Calculated properties

Within r²SCAN+rVV10, Cu2C4N2H3SCl (P-1) is found to have a hole density of states mass of 8.3 m_e, an effective density of valence states at 300 K of 6e+20 per cm³ and a distance to the next valence band of 0.01 eV.
Within r²SCAN+rVV10, triclinic C16H38Br2N2O2 (P-1, #2) is found to have a formation energy of -0.3 eV per atom.
Within r2SCAN meta-GGA, FeRh6Cu (P4/mmm) is found to have an interband ε2 (3 eV) of 14 and an interband ε2 (5 eV) of 4.8.
tetragonal LaYPd4Si4 (P4/mmm, #123) was studied in r2SCAN meta-GGA, where its plasma frequency equals 5.13 eV, its rms Fermi velocity equals 6.34 ×10⁵ m/s, its resistivity times mean free path equals 12.3 ×10⁻¹⁶ Ω m², its lowest plasma frequency equals 4.51 eV, its highest plasma frequency equals 6.19 eV and its resistivity times mean free path along best axis equals 8.94 ×10⁻¹⁶ Ω m².
monoclinic Sr2MnWO6 (C2/m, #12) was studied in r²SCAN+U, where its volume equals 13 Å³ per atom. Experiment gives Sr2MnWO6 (P21/c) a volume of 12.92 Å³/atom (diffraction).
triclinic BaAuF6 (P-1, #2) was studied in GW (G0W0 from r²SCAN), where its calculated least direct gap equals 3.64 eV, its quasiparticle weight at valence top equals 0.74 and its quasiparticle weight at conduction bottom equals 0.75.
orthorhombic EuYAuTe3 (Cmcm, #63) was studied in HSE06 hybrid DFT, where its calculated least direct gap equals 1.19 eV.
Within r2SCAN meta-GGA, hexagonal Ti3CuAl3Ge2 (P-62m, #189) is found to have a field gradient Vzz (Ge) of -3.30 ×10²¹ V/m², a field gradient's asymmetry (Ge) of 0.00, a quadrupole coupling size (Ge) of 15.6 MHz and a highest NQR line (Ge) of 2.61 MHz.
Within GW (G0W0 from r²SCAN), GaP is found to have a calculated band gap of 2.4 eV. In the lab, it shows a band gap of 2.26 eV (cubic, 300 K).
Within r²SCAN+U, monoclinic PbV6O11 (Cc, #9) is found to have a gap slope with pressure of -11.6 meV/GPa, a calculated gap slope with log volume of 1.89 eV, a calculated least direct gap slope with log volume of 1.62 eV, a log moment slope with log volume of 0.26 and a hydrostatic bulk modulus of 162 GPa.
tetragonal Nb5VW2 (I4/mmm, #139) was studied in r2SCAN meta-GGA, where its electrons per atom (filled shells, Nb 4d) equals 4.3, its band centre from the Fermi level (filled shells, Nb 4d) equals -1.87 eV, its electrons per atom (filled shells, V 3d) equals 3.8, its band centre from the Fermi level (filled shells, V 3d) equals -1.29 eV, its electrons per atom (filled shells, W 5d) equals 4.9 and its band centre from the Fermi level (filled shells, W 5d) equals -2.03 eV.
Within r2SCAN meta-GGA, trigonal Ag3O (P-31m, #162) is found to have a mean Bader basin volume (Ag) of 16.8 Å³ and a mean Bader basin volume (O) of 10.6 Å³.